First-principles data

1. rock-salt lead polonide: HSE06 theoretical Eg^dir 0.65 eV
2. ordered Mg₀.₂₅Cd₀.₇₅Se in #215: HSE06 theoretical Eg^dir 2.04 eV, theoretical band-gap energy (incl. SOC) 1.90 eV
3. thortveitite-type cadmium diarsenate: HSE06 theoretical Eg^dir 4.18 eV
4. Ag₂SnSe₂S in #36: HSE06 theoretical Eg^dir 0.88 eV, theoretical band-gap energy (incl. SOC) 0.80 eV
5. ScAs5 in P21/m: HSE06 theoretical Eg^dir 0.70 eV, theoretical band-gap energy (incl. SOC) 0.34 eV
6. RaSi4O9 in P321: HSE06 theoretical Eg^dir 6.26 eV
7. Gd2MoO6 in C2/c: r2SCANh theoretical Eg^dir 3.30 eV, theoretical band-gap energy (incl. SOC) 3.29 eV, calculated density 7.09 g/cc; vs observed: band gap = 3.28 eV (powder, absorption edge from reflection spectrum)
8. CsCuS₄ in #19: r²SCAN theoretical Eg^dir 2.04 eV
9. NaAsS2 in P21/c: HSE06 theoretical Eg^dir 2.14 eV; vs observed: band gap = 2.23 eV
10. Hf₃SnO₈ in #2: HSE06 theoretical Eg^dir 5.05 eV
11. Ag₂BeSiTe₄ in #82: HSE06 theoretical Eg^dir 1.90 eV, theoretical band-gap energy (incl. SOC) 1.58 eV, calculated density 5.65 g/cc, energy above the convex hull of competing phases -9 meV atom⁻¹
12. Sr₅Ge₂N₆ in #15: HSE06 theoretical Eg^dir 2.62 eV, theoretical band-gap energy (incl. SOC) 2.51 eV
13. Dy4Te3S4 in C2/m: HSE06 (remark: 4f levels left out) theoretical Eg^dir 2.10 eV
14. lacunar spinel GaMo₄Se₈: HSE06 theoretical Eg^dir 0.90 eV
15. Gd₇Ni₈TiO₁₆ in #2: HSE06 theoretical Eg^dir 1.48 eV, calculated density 6.43 g/cc, energy above the convex hull of competing phases 202 meV atom⁻¹
16. Ca₆Sn₂NF in #225: HSE06 theoretical Eg^dir 0.62 eV, theoretical band-gap energy (incl. SOC) 0.50 eV, calculated density 3.59 g/cc, energy above the convex hull of competing phases -41 meV atom⁻¹
17. NaAg₃TiSe₄ in #215: HSE06 theoretical Eg^dir 2.59 eV, theoretical band-gap energy (incl. SOC) 2.19 eV
18. CoScTe in #216: HSE06 theoretical Eg^dir 1.74 eV, theoretical band-gap energy (incl. SOC) 1.26 eV
19. Ba₃AlSb₃ in #64: HSE06 theoretical Eg^dir 0.98 eV
20. silicon monoselenide (SiSe) in #51: HSE06 theoretical Eg^dir 0.72 eV
21. Mg₅O₄(OH)₂ in #166: HSE06 theoretical Eg^dir 6.26 eV
22. distrontium stannate (Sr₂SnO₄) in #55: HSE06 theoretical Eg^dir 4.21 eV, theoretical band-gap energy (incl. SOC) 4.13 eV; vs observed: Sr2SnO4 (Cmce): optical gap = 4.6 eV (roughly, at an unstated temperature, by optical absorption)
23. PaVO₅ in #57: HSE06 theoretical Eg^dir 3.17 eV
24. BaB₄S₇ in #31: HSE06 theoretical Eg^dir 3.71 eV